Simulation summary

GeVO4 [P-1] by r2SCAN+DMFT at 600 K, paramagnetic → maximum root-mean-square z component of the instantaneous local moment in DMFT 1.52 μ_B, maximum persistent local moment μ_loc (one Cartesian component, paramagnetic DMFT) 0.96 μ_B
TaNb₇Mn₁₆Sn₈ [Fm-3m], double counting: fixed, bands: r2scan, kelvin: 600 by r2SCAN+DMFT at 600 K with a fixed double counting, paramagnetic → maximum root-mean-square z component of the instantaneous local moment in DMFT 2.22 μ_B
Ti2VO6 [P42/mnm] by PBEsol+DMFT at 600 K, paramagnetic → maximum root-mean-square z component of the instantaneous local moment in DMFT 1.54 μ_B, maximum persistent local moment μ_loc (one Cartesian component, paramagnetic DMFT) 0.98 μ_B, DMFT band gap in the paramagnetic phase 0.6 eV
KNiAl₂(PO₄)₃·2H₂O [C2/c] by PBEsol+DMFT at 600 K, paramagnetic → maximum root-mean-square z component of the instantaneous local moment in DMFT 1.92 μ_B, maximum persistent local moment μ_loc (one Cartesian component, paramagnetic DMFT) 1.90 μ_B, DMFT band gap in the paramagnetic phase 6.5 eV
MgV₂S₃ [P6₃/mmc] by PBEsol+DMFT at 600 K, paramagnetic → maximum root-mean-square z component of the instantaneous local moment in DMFT 3.02 μ_B, maximum persistent local moment μ_loc (one Cartesian component, paramagnetic DMFT) 2.89 μ_B, DMFT band gap in the paramagnetic phase 1.3 eV
low-temperature orthorhombic lanthanum cuprate by r2SCAN+DMFT at 600 K, paramagnetic → maximum root-mean-square z component of the instantaneous local moment in DMFT 0.92 μ_B, maximum persistent local moment μ_loc (one Cartesian component, paramagnetic DMFT) 0.80 μ_B
Li₃Fe₂O₅ [Cc] by PBEsol+DMFT at 600 K, paramagnetic → maximum root-mean-square z component of the instantaneous local moment in DMFT 4.64 μ_B, maximum persistent local moment μ_loc (one Cartesian component, paramagnetic DMFT) 4.61 μ_B, DMFT band gap in the paramagnetic phase 0.5 eV
Ni2Mo3O8 [P63mc] by r2SCAN+DMFT at 600 K, paramagnetic → maximum root-mean-square z component of the instantaneous local moment in DMFT 1.94 μ_B, maximum persistent local moment μ_loc (one Cartesian component, paramagnetic DMFT) 1.91 μ_B, DMFT band gap in the paramagnetic phase 1.7 eV [lab value: band gap 1.7 eV (polar hexagonal A2Mo3O8 (kamiokite type), single crystal, optical transmittance)]
MgV₈O₂₀ [Pm] by PBEsol+DMFT at 600 K, paramagnetic → maximum root-mean-square z component of the instantaneous local moment in DMFT 1.68 μ_B, maximum persistent local moment μ_loc (one Cartesian component, paramagnetic DMFT) 1.01 μ_B
Cu₂Mg₃O₅ [C2/m] by PBEsol+DMFT at 600 K, paramagnetic → maximum root-mean-square z component of the instantaneous local moment in DMFT 0.95 μ_B, maximum persistent local moment μ_loc (one Cartesian component, paramagnetic DMFT) 0.89 μ_B
NiAl₃O₄(OH)₄ [P-1] by PBEsol+DMFT at 600 K, paramagnetic → maximum root-mean-square z component of the instantaneous local moment in DMFT 1.33 μ_B, maximum persistent local moment μ_loc (one Cartesian component, paramagnetic DMFT) 1.00 μ_B, DMFT band gap in the paramagnetic phase 0.3 eV
MnSi₂B₂O₈ [Pnma] by PBEsol+DMFT at 600 K, paramagnetic → maximum root-mean-square z component of the instantaneous local moment in DMFT 4.91 μ_B, maximum persistent local moment μ_loc (one Cartesian component, paramagnetic DMFT) 4.90 μ_B, DMFT band gap in the paramagnetic phase 6.5 eV